When AgAlMo2O8 (space group P2) (-4.5% biaxial strain in the (001) plane, other dimensions held) is calculated with MACE-MPA-0 (machine-learned potential), the energy relative to the unstrained cell is 46.36 meV/atom and the mean in-plane stress, positive in tension is -16.07 GPa. We ran PBEsol+D3(BJ) on cubic N4Si3 (20 GPa) and found that its calculated band gap is 3.56 eV. As measured, N4Si3 (c (cubic), Fd-3m) at ambient pressure has a band gap of 4.8 eV. We ran HSEsol on a two-dimensional structure of Te4VW (at the lattice parameters of WMoTe4) and found that its largest spin moment on one atom is 1.380 μB. We ran HSE06 on AsIn2P (space group P-4m2, tetragonal) (+4.5% [001]/[100] shear strain) (remark: doubtful: the step to a band edge, which was taken from another method's bands, may not hold here) and found that its calculated smallest direct gap is 0.496 eV. When MoO6W (space group P21, monoclinic) (under biaxial strain of -1% in the (001) plane) is calculated with SevenNet-0 (machine-learned potential), the energy relative to the unstrained cell is 0.999 meV/atom and the mean in-plane stress, positive in tension is -1.044 GPa. We ran PET-OMat-S (machine-learned potential) on Ce3Cl3O6Ta (space group P63/m, hexagonal) (under biaxial strain of +1.6% in the (0001) plane) and found that its volume is 16.3 Å³ per atom. Experimentally, unstrained Ce3Cl3O6Ta (P63/m) has a volume of 15.49 Å³/atom (diffraction). When Co3Fe2Mn (space group Cmmm, orthorhombic) is calculated with LDA, the largest spin moment on one atom is 2.885 μB. When AlAs2BiIn2 (space group P3m1, trigonal) (3 GPa) is calculated with r2SCAN, the density of states within about 0.2 eV of the Fermi level is 0.060 states/eV per atom. When B4CoFe3 (space group Pm, monoclinic) (+3% strain along [010], no Poisson relaxation) is calculated with PBE, the density of states within about 0.2 eV of the Fermi level is 0.727 states/eV per atom, the spin polarisation near the Fermi level is -71.69 %, the largest spin moment on one atom is 1.319 μB and the uniaxial stress, positive in tension is 12.42 GPa. We ran r2SCAN on TiSiC2 (space group P-6m2) (remark: doubtful: it includes the strain energy of another functional's geometry) and found that its formation energy is 0.19 eV per atom. When S8Sn2TiZr (space group C2/m, monoclinic) is calculated with r2SCAN, the formation energy is -1.01 eV per atom. We ran PET-OMat-S (machine-learned potential) on GaMnNiSn (space group F-43m, cubic) and found that its elastic constant C11 is 55.92 GPa, its elastic constant C12 is 95.42 GPa and its elastic constant C44 is 6.86 GPa.